First-principles data

crystal	symmetry	theory	remark	result	experiment
Ca12Ni6Ga	Im-3	r²SCAN	-	maximum on-site magnetic moment 0.26 μ_B; magnetisation μ_0M 0.06 T; magnitude of the spin polarisation P at the Fermi energy 28 %; energy of the lowest non-ferromagnetic order relative to the ferromagnetic state 44.2 meV per magnetic atom	-
sodium calcium ruthenium oxide (NaCa3RuO6)	R-3c	r²SCAN	-	maximum on-site magnetic moment 1.55 μ_B; magnetisation μ_0M 0.00 T; energy of the lowest non-ferromagnetic order relative to the ferromagnetic state -30 meV per magnetic atom	-
scandium iron cobalt phosphide (ScFeCo5P4)	Amm2	r²SCAN	-	maximum on-site magnetic moment 1.00 μ_B; magnetisation μ_0M 0.28 T; magnitude of the spin polarisation P at the Fermi energy 4 %; energy of the lowest non-ferromagnetic order relative to the ferromagnetic state 63 meV per magnetic atom	-
Ru2O5	C2/c	r²SCAN	-	maximum on-site magnetic moment 0.96 μ_B; magnetisation μ_0M 0.00 T; energy of the lowest non-ferromagnetic order relative to the ferromagnetic state -105 meV per magnetic atom	-
BaNiOF2	P4/mmm	r2SCAN+U	-	maximum on-site magnetic moment 1.69 μ_B; magnetisation μ_0M 0.00 T; energy of the lowest non-ferromagnetic order relative to the ferromagnetic state -92 meV per magnetic atom	-
lanthanum copper technetium oxide (La2CuTcO6)	P21/c	r²SCAN	-	maximum on-site magnetic moment 1.58 μ_B; magnetisation μ_0M 0.00 T; energy of the lowest non-ferromagnetic order relative to the ferromagnetic state -117 meV per magnetic atom	-
NiFe3O5F	P21/c	r2SCAN+U	-	maximum on-site magnetic moment 3.87 μ_B; magnetisation μ_0M 0.00 T; energy of the lowest non-ferromagnetic order relative to the ferromagnetic state -194 meV per magnetic atom	-
copper gold oxide (Cu3Au2O6)	C2	r²SCAN	-	maximum on-site magnetic moment 0.53 μ_B; magnetisation μ_0M 0.00 T	-
Lu2Ni15Zn2 intermetallic	R-3m	r²SCAN	-	maximum on-site magnetic moment 0.46 μ_B; magnetisation μ_0M 0.28 T; magnitude of the spin polarisation P at the Fermi energy 55 %; energy of the lowest non-ferromagnetic order relative to the ferromagnetic state 23 meV per magnetic atom	-
KSrOsTcO6	F-43m	r²SCAN	-	maximum on-site magnetic moment 1.35 μ_B; magnetisation μ_0M 0.00 T	-
CoF3	C2/m	PBE+U	-	maximum on-site magnetic moment 3.00 μ_B; magnetisation μ_0M 0.00 T; energy of the lowest non-ferromagnetic order relative to the ferromagnetic state -189 meV per magnetic atom	CoF3 (R-3c): ordered moment 4.4 μB (for Co, 4.2 K)
TiTcO4	I41md	r²SCAN	-	maximum on-site magnetic moment 1.58 μ_B; magnetisation μ_0M 0.00 T	-
BaNi3V2O8(OH)2	R-3m	r2SCAN+U+rVV10	the magnetic order is undecided	maximum on-site magnetic moment 1.66 μ_B; magnetisation μ_0M 0.11 T; energy of the lowest non-ferromagnetic order relative to the ferromagnetic state 0.0 meV per magnetic atom	-
chromium iron rhodium germanide (CrFeRhGe)	F-43m	r²SCAN	-	maximum on-site magnetic moment 2.72 μ_B; magnetisation μ_0M 0.00 T; magnitude of the spin polarisation P at the Fermi energy 0.0 %; energy of the lowest non-ferromagnetic order relative to the ferromagnetic state -158 meV per magnetic atom	CrFeRhGe (alloy, Fm-3m): saturation moment per atom 0.725 μB (3 K, saturation magnetisation from M-H curve)
rubidium copper manganese fluoride (RbCuMnF6)	P-1	r2SCAN+U	the magnetic order is undecided	maximum on-site magnetic moment 4.25 μ_B; magnetisation μ_0M 0.26 T; energy of the lowest non-ferromagnetic order relative to the ferromagnetic state -9 meV per magnetic atom	-
strontium nickel uranium oxide (Sr2NiUO6)	P21/c	r2SCAN+U	the magnetic order is undecided	maximum on-site magnetic moment 1.69 μ_B; magnetisation μ_0M 0.00 T; energy of the lowest non-ferromagnetic order relative to the ferromagnetic state 0.0 meV per magnetic atom	-